Simulation summary

Task: estimate the PBE+D3 result for Se (space group P3121) (+1% uniaxial strain along [0001]).
Answer: cell volume per atom 25.8 Å3/atom
As measured, unstrained Se (P3221) has a volume of 27.10 Å³/atom (diffraction).

Task: estimate the DFT (PBE) result for Sn4GeC3 (space group P-43m).
Answer: cell volume per atom 19.3 Å3/atom

Q: What does EAM (force field) give for CoNiCu2 (space group P3m1) (-3% biaxial strain in the (0001) plane)?
A: The cell volume per atom is 11.0 Å3/atom.

Task: estimate the DFT (PBEsol) result for layered LiMoO₂ (space group No. 166).
Answer: cell volume per atom 8.8 Å3/atom